Simulation summary

1. epsilon-Fe: vdW-DF3-opt1 mean atomic volume 9.8 Å3/atom; vs experiment: Fe (Im-3m): volume = 11.73 Å³/atom (diffraction)
2. Na2CaHfTe4 (P2/m), pressurized to 6 GPa: DFT (PBEsol) mean atomic volume 25.7 Å3/atom
3. BaVO2 (R-3m): DFT (PBEsol) (remark: not the ground state) mean atomic volume 13.3 Å3/atom
4. ordered NbAs0.25P0.75 (C2), (001) in-plane biaxial strain of +1.5%: HSE06 hybrid DFT mean atomic volume 16.4 Å3/atom
5. La2Pd2Ge (Immm): OFR2 mean atomic volume 22.1 Å3/atom
6. YHfSb (I4/mmm): HSE12s mean atomic volume 25.0 Å3/atom
7. Cu2Tl2STe3 (C2): DFT (PBEsol) mean atomic volume 28.2 Å3/atom
8. Ca2MgN2 (C2/m), (001) in-plane biaxial strain of +0.5%: HSE06 hybrid DFT mean atomic volume 17.6 Å3/atom
9. NaAlSnS4 (I-4): DFT (PBEsol) mean atomic volume 25.2 Å3/atom
10. ordered PtSe0.5S0.5 (Fmmm), uniaxial strain ∥ [100]: -1.5%: PET-OMAD-S (machine-learned potential) mean atomic volume 19.6 Å3/atom
11. AlBAs2 (P-4m2), (001) in-plane biaxial strain of -0.75%: PET-MAD-S 1.6 (machine-learned potential) mean atomic volume 17.9 Å3/atom
12. Mg2La2Pd (I4/mmm): r2SCAN meta-GGA mean atomic volume 27.3 Å3/atom
13. VP (I4_1md): DFT-LDA mean atomic volume 12.6 Å3/atom; vs experiment: VP (P63/mmc): volume = 13.62 Å³/atom (diffraction)
14. SrMgIn2 (Fm-3m): vdW-DF-cx mean atomic volume 27.7 Å3/atom
15. delafossite AgAlO2 (R-3m), uniaxial strain ∥ [1-100]: -2.25%: PET-OMAD-S (machine-learned potential) mean atomic volume 10.8 Å3/atom; vs experiment: unstrained AgAlO2 (P63/mmc): volume = 11.09 Å³/atom (diffraction)
16. CdZn4S2Te3 (R3m), -0.8% biaxial strain in the (10-10) plane: r2SCAN meta-GGA mean atomic volume 25.8 Å3/atom